Computed values

Formula & Symmetry & Case & Functional & Remark & Result & lab value \\
\hline
cubic perovskite PbTiO$_{3}$ & - & - & DFT-LDA & - & calculated band gap 1.5 eV & - \\
RuNi$_{3}$Si$_{4}$ & No. 6 & - & DFT-LDA & - & density of states within about 0.2 eV of the Fermi level 0.231 states/eV per atom & - \\
VZr2F11 & Ibam & - & PBE+U & - & energy of formation -3.8 eV per atom & - \\
GeC11 & P-6m2 & - & r2SCAN+rVV10 & doubtful: it includes the strain energy of another functional's geometry & energy of formation 0.9 eV per atom & - \\
C15 LaNi2 & Fd-3m & - & MACE-MPA-0 (machine-learned potential) & - & volume 17 Å³ per atom & volume = 16.80 Å³/atom (diffraction) \\
Pt8GeSi7 & Pm & -1.5% biaxial strain in the (010) plane & r2SCAN meta-GGA & - & volume 15 Å³ per atom & - \\
AgBr & No. 216 & - & r2SCAN+D3(BJ)+SOC & - & elastic Debye temperature 56.21 K & AgBr (Fm-3m): Debye temperature = 140 K (calorimetric, Debye fit near T = 0.3 theta) \\
NiAg & No. 166 & +2% equibiaxial strain in (11$\bar{2}$0) & r2SCAN meta-GGA & - & density of states at the Fermi level 0.989 states/eV per atom; mean Fermi velocity 3.410 10⁵ m/s & - \\
Sc2AlGaO6 & Cm & - & rSCAN & doubtful & hole mass (harmonic mean over directions) 2.157 m_e & - \\
PtSTe & P-6m2 & - & DFT-LDA & - & density of states within about 0.2 eV of the Fermi level 0.596 states/eV per atom & - \\
h-BN & - & under +0.75% shear between [11$\bar{2}$0] and [1$\bar{1}$00] & optB88-vdW & doubtful & hole mass (harmonic mean over directions) 0.980 m_e & - \\
W$_{2}$IrPt & No. 25 & - & DFT (PBE) & - & density of states within about 0.2 eV of the Fermi level 0.508 states/eV per atom; mean Fermi velocity 5.216 10⁵ m/s & - \\
ordered W$_{0.5}$Mo$_{0.5}$Se$_{2}$ & - & nanosheet & PBE0@PBE & - & calculated band gap 2.7 eV & - \\
Na$_{2}$HCl & No. 166 & ε$_{biax}$ = +3% in the (0001) plane, all other strains zero & revTPSS & - & calculated smallest direct gap 4.439 eV & - \\
Na$_{2}$TiWO$_{6}$ & No. 123 & - & r2SCAN meta-GGA & - & volume 12 Å³ per atom & - \\
ordered ZrS$_{0.75}$Se$_{1.25}$ & No. 156 & keeping the Pt$_{4}$S$_{3}$Se$_{5}$ lattice & DFT (PBEsol) & - & density of states within about 0.4 eV of the Fermi level 0.172 states/eV per atom & - \\
B2 TiPd & Pm-3m & - & r2SCAN meta-GGA & - & volume 16 Å³ per atom & volume = 16.08 Å³/atom (diffraction) \\
CrVO4-type PVO$_{4}$ & No. 63 & -1.2% strain applied along the [100] axis & PW91 & not the ground state & largest spin moment on one atom 1.909 μB & unstrained PVO4 (Cmcm): ordered moment = 0.8 μB (for V, 2 K, neutron powder diffraction) \\
ordered Ta$_{0.125}$Nb$_{0.875}$N & No. 42 & - & PET-MAD-S 1.6 (machine-learned potential) & - & lowest optical phonon at the zone centre (negative if imaginary) 171.3 cm⁻¹ & - \\
Co$_{2}$Ni$_{2}$Ag & No. 166 & - & EAM (force field) & - & lowest optical phonon at the zone centre (negative if imaginary) 60.70 cm⁻¹ & - \\
Pd3P2S8 & P-3m1 & -1.5% biaxial strain in the (0001) plane, other dimensions held & PBE0@PBE & - & calculated smallest direct gap 3.433 eV & - \\
TiTaAl$_{2}$ & No. 47 & - & DFT (PBEsol) & - & bulk modulus 143 GPa & - \\
PtNiSi2 & Pmc21 & at 5 GPa & optB86b-vdW & - & volume 13 Å³ per atom & - \\
HgGeO3 & R32 & - & PET-MAD-S 1.6 (machine-learned potential) & - & volume 12 Å³ per atom & - \\